| formula | space group | system | theory | remark | calculated lowest direct bandgap [eV] | experiment |
|---|---|---|---|---|---|---|
| Rb2In2(Te4O10)(TeO3)2 | P-1 | - | HSE06, corrected for spin-orbit coupling | - | 4.45 | - |
| dolomite calcium magnesium carbonate | #148 | - | r2SCAN+D4 | - | 6.25 | - |
| demicheleite-(Cl) (bismuth sulfochloride) | - | cell and ions relaxed in r2SCAN+rVV10 | HSE | it relaxed far from the starting structure | 2.65 | band gap = 1.89 eV (experimental value quoted from Springer Materials) |
| lanthanum vanadate | #14 | geometry optimized with r2SCAN | HSE06 with spin-orbit coupling | - | 5.25 | - |
| Cs2AgSbCl6 double perovskite | Fm-3m | - | r2SCAN0 | - | 4.18 | - |
| Ba₄B₁₁O₂₀F | #36 | geometry optimized with r2SCAN | LAK | - | 5.39 | - |
| NaYbS₂ | #166 | - | PBE0 | - | 3.02 | - |
| BaHgS₂ | #26 | - | r2SCANh | - | 2.06 | - |
| rocksalt rubidium bromide | - | cell and ions relaxed in r2SCAN+rVV10 | HSE | - | 5.53 | band gap = 7.2 eV |
| Ba(N3)2 | P21/m | - | B3LYP | - | 5.44 | - |
| orthorhombic silicon disulfide | #72 | - | r2SCAN0 | - | 5.42 | - |
| manganese(II) bromide | #164 | - | optB86b-vdW | - | 1.93 | MnBr2 (P-3m1): band gap = 4.4 eV (film, 1 layer, 1.7 K, scanning tunnelling spectroscopy) |
| RbAg₂SbS₄ | #154 | - | revPBE | it relaxed far from the starting structure | 1.49 | - |
| Bi2I4O13 | P212121 | - | GGA-PBEsol | - | 2.85 | - |
| CuInTe2 | I-42d | - | r²SCAN | - | 0.41 | band gap = 1.0 eV |
| ilmenite-type cobalt titanate | - | - | HSE06+D3 | D3 may have made this false | 3.72 | - |